According to PET-MAD-S 1.6 (machine-learned potential), Ag5Sn [C2] (-2% biaxial strain in the (100) plane) has a mean atomic volume of 18.0 A^3/atom.
At the LDA level, tetrarooseveltite (AsBiO₄) (-0.5% biaxial strain parallel to (110)) shows a mean atomic volume of 12.4 A^3/atom. Experiment gives unstrained AsBiO4 (I41/a) a volume of 12.58 Å³/atom (diffraction).
At the SevenNet-l3i5 (machine-learned potential) level, Y2ScInN4 [Cmmm] (-1% uniaxial strain along [010]) shows a mean atomic volume of 13.7 A^3/atom.
At the r2SCAN+D3(BJ) level, cubic MgYAuGa intermetallic [F-43m, No. 216] shows a mean atomic volume of 20.0 A^3/atom.
According to PET-OMAD-S (machine-learned potential), rhombohedral Ag₂Cu₃Al₃ intermetallic [R32, No. 155] has a mean atomic volume of 14.2 A^3/atom.
According to HSE06, tetragonal CdP₄Si₂Zn [I-4, No. 82] has a mean atomic volume of 20.2 A^3/atom.
At the PET-OMAD-S (machine-learned potential) level, tetragonal Ti₃Au intermetallic [P4/mmm, No. 123] (+2% biaxial strain parallel to (001)) shows a mean atomic volume of 16.6 A^3/atom. Experiment gives unstrained Ti3Au (Pm-3m) a volume of 17.83 Å³/atom (diffraction).
According to r2SCAN+rVV10, cubic Ba₂ZrTiSe₆ (barium zirconium titanium selenide) [Fm-3m, No. 225] has a mean atomic volume of 27.1 A^3/atom.
According to r²SCAN, cubic Lu₄C₃ (lutetium carbide) [I-43d, No. 220] has a mean atomic volume of 15.6 A^3/atom.
According to PBEsol, monoclinic MgFe₂O₃ (magnesium iron oxide) [C2/m, No. 12] (remark: not the ground state) has a mean atomic volume of 9.4 A^3/atom.
According to r2SCAN+D3(BJ), trigonal HfSSe₅V₂ [P3m1, No. 156] has a mean atomic volume of 21.4 A^3/atom.
According to PET-OMAD-S (machine-learned potential), cubic WSe₃ (tungsten selenide) [Pm-3m, No. 221] (+1.6% biaxial strain parallel to (001)) has a mean atomic volume of 29.9 A^3/atom.
At the HSE06 level, MgLaAgSi2 [I-4m2] shows a mean atomic volume of 20.4 A^3/atom.
At the MACE-MPA-0+D3(BJ) (machine-learned potential) level, monoclinic C₂N₂S₂Zn [P2₁/c, No. 14] shows a mean atomic volume of 18.1 A^3/atom.
According to r²SCAN, CuInCl4 [I-4] has a mean atomic volume of 27.0 A^3/atom.
According to rev-vdW-DF2, cubic Sr₂Ir intermetallic [Fm-3m, No. 225] has a mean atomic volume of 31.0 A^3/atom.
According to MACE-MPA-0 (machine-learned potential), tetragonal Fe₄Co₅ intermetallic [I4/mmm, No. 139] has a mean atomic volume of 11.5 A^3/atom.
According to r²SCAN, Sr2AlNbO6 [Fm-3m] (-0.8% uniaxial strain along [110]) has a mean atomic volume of 11.8 A^3/atom.
According to SevenNet-l3i5 (machine-learned potential), tetragonal Mg₂LaZn₂ intermetallic [I4/mmm, No. 139] (-2% biaxial strain parallel to (110)) has a mean atomic volume of 22.5 A^3/atom.
At the MACE-MPA-0 (machine-learned potential) level, rhombohedral NaSbTe₂Zr₂ [R-3m, No. 166] shows a mean atomic volume of 27.6 A^3/atom.
At the r2SCAN-L level, Pt3Mg [Cmmm] shows a mean atomic volume of 15.6 A^3/atom. Measurements on Pt3Mg (P4/mmm) find a volume of 14.00 Å³/atom (diffraction).
According to r2SCAN+D3(BJ), AgCuSi [F-43m] has a mean atomic volume of 15.8 A^3/atom.
According to r²SCAN, monoclinic Sn₂Si₃ (tin silicide) [Cm, No. 8] has a mean atomic volume of 25.3 A^3/atom.
At the PBEsol level, MgHgBeS3 [Imm2] (-3% biaxial strain in the (001) plane) shows a mean atomic volume of 19.7 A^3/atom.